With hybrid DFT (HSE06), we obtain for a neutral Li interstitial in SnSi6 (C2/m) (42-atom cell) a theoretical max. energy gap near EF of 0.574 eV and a theoretical energy separation between the highest filled and lowest empty states of 0.000 eV.

With DFT (PBEsol), we obtain for Ca2Pd3Bi (R-3m, no. 166) a ΔHf of -0.66 eV per atom.

Calculations on a (10-10)-oriented AgCuNiSn surface (R-3m, no. 166) (6.3 Å thick film) with DFT (r2SCAN) yield a surface formation energy of 1.16 J/m².

With hybrid DFT (HSE06), we obtain for Hg2Zn3S4Se (Cm, no. 8) a lattice parameter along the a axis of 13.28 Å, a b of 3.996 Å, a lattice parameter c of 9.848 Å, a density ρ of 5.864 g/cm³, a mean distance to the closest neighbouring atom of 2.398 Å and an angle β between the conventional lattice vectors a and c of 119.3 °.

Calculations on the (100) surface of IrCuZnGa (I-4m2) (7.6 Å film) with TM (remark: doubtful: it includes the strain energy of another functional's geometry) yield a surface formation energy of 2.01 J/m².

With MACE-MPA-0 (machine-learned potential), we obtain for the neutral lithium vacancy in Rb2LiRhH6 (P-3m1, no. 164) (pure-element reservoirs, 60-atom supercell) an E_f of 2.06 eV.

Calculations on the (11-20) surface of PbSnSSe (R3m) (6.3 Å film) with DFT (r2SCAN) (remark: doubtful: the cells may differ in a second way, such as a distortion that only some of them made, so their differences needn't come from the stated change) yield a valence band maximum below the vacuum level of 4.46 eV.

Calculations on Ag substituting for Mo in cubic perovskite BaMoO3 (Pm-3m) (1 in 8) with DFT (PBEsol) yield a DOS within ~0.4 eV of EF of 0.416 states/eV per atom.

With hybrid DFT (HSE06), we obtain for a substitutional antimony impurity at the zinc site (site 1 of 2) in CdZn3S4 (P-4m2, no. 115) (site fraction 1/12) (remark: doubtful) a theoretical max. energy gap near EF of 0.814 eV. Measurements on Cd0.25Zn0.75S (alloy, P63mc) find a band gap of 3.2 eV (film, optical absorption).

With BEEF-vdW, we obtain for a (100)-oriented Fe4Pt3Pd2 surface (C2/m, no. 12) (8.0 Å thick film) a workfunction of 4.79 eV.

Calculations on a (110)-oriented Mg3HfNi4 surface (P4/mmm, no. 123) (8.7 Å thick film) with hybrid DFT (HSE06) yield a theoretical bandgap energy of 0.00 eV.

Calculations on a (110) film of TiNiCuAl (about 8 Å thick, with Ir for the outermost Al) with HSEsol yield a workfunction of 4.85 eV.

With TM, we obtain for the neutral helium interstitial in cubic AlF3 (64-atom supercell) a theoretical max. energy gap near EF of 7.698 eV and a theoretical energy separation between the highest filled and lowest empty states of 7.698 eV. In experiments on undoped AlF3 (R-3c), the band gap is 11.0 eV (approximate value).

With r2SCAN+D3(BJ)-ATM, we obtain for a (100)-oriented B2NP surface (Pmn21, no. 31) (4.3 Å thick film) a theoretical bandgap energy of 1.15 eV.

With r2SCAN+rVV10, we obtain for a substitutional iron impurity at the molybdenum site in wolframite-type MgMoO4 (P2/c, no. 13) (site fraction 1/4) a net magnetic moment of the simulation cell (spin only) of 2 Bohr magnetons and a highest spin moment of any atom of 1.885 Bohr magnetons.

With WC, we obtain for a (010)-oriented TiAl2 surface (Pmmn, no. 59) (9.4 Å thick film) (remark: doubtful: it includes the strain energy of another functional's geometry) a surface formation energy of 1.63 J/m².

With hybrid DFT (HSE06), we obtain for a (11-20)-oriented In2GaNSb2 surface (P3m1, no. 156) (8.2 Å thick film) a theoretical lowest direct band-gap energy E_dir of 0.549 eV.

Calculations on the (11-20) surface of Rh3Cu (R-3m) (5.3 Å film) with MACE-MPA-0 (machine-learned potential) yield a surface formation energy of 2.21 J/m².

Calculations on Au4Ag3Sn2 (C2/m, no. 12) with DFT (LDA) yield a DOS within ~0.2 eV of EF of 0.245 states/eV per atom.

Calculations on a substitutional phosphorus impurity at the silicon site (site 7 of 7) in GeSi13 (Cm, no. 8) (site fraction 1/65) with DFT (r2SCAN) yield a lattice parameter along the a axis of 6.675 Å, a b of 27.01 Å, a lattice parameter c of 3.849 Å, a mean dopant-site bond length (CN = 4) of 2.365 Å and a change in average atomic volume of -0.352 %.

Calculations on Ti2VC2 (C2/m, no. 12) with PET-OMAD-S (machine-learned potential) (remark: without LO-TO splitting) yield a highest Γ-point phonon frequency of 705 cm^-1.

Calculations on the neutral gold vacancy (site 2 of 5) in MnAu12Ag3 (P4/mmm, no. 123) (32-atom supercell) with DFT (PBEsol) yield a spin polarization P close to the Fermi level of -9.64 %, a net magnetic moment of the simulation cell (spin only) of 8.798 Bohr magnetons and a highest spin moment of any atom of 4.166 Bohr magnetons.

With DFT (r2SCAN), we obtain for a (110)-oriented FePt2 surface (I4/mmm, no. 139) (9.6 Å thick film) a theoretical bandgap energy of 0.00 eV.

Calculations on InAlSe2 (P-1, no. 2) with DFT (r2SCAN) (remark: doubtful: it includes the strain energy of another functional's geometry) yield a ΔHf of -0.78 eV per atom.